r²SCAN+D3(BJ) run on InAl3As4 (P-43m) finished: volume = 24 Å^3/atom
DFT-PBE run on AlNi2Hf2 (P4/mbm), under biaxial strain of +0.8% in the (001) plane finished: volume = 16 Å^3/atom
DFT-PBEsol run on Ta2NbN3 (P-6), -0.5% biaxial strain in the (0001) plane finished: volume = 11 Å^3/atom
TPSS run on NaCl-type SnSe finished: volume = 27 Å^3/atom [lab value: volume 27.27 Å³/atom (diffraction)]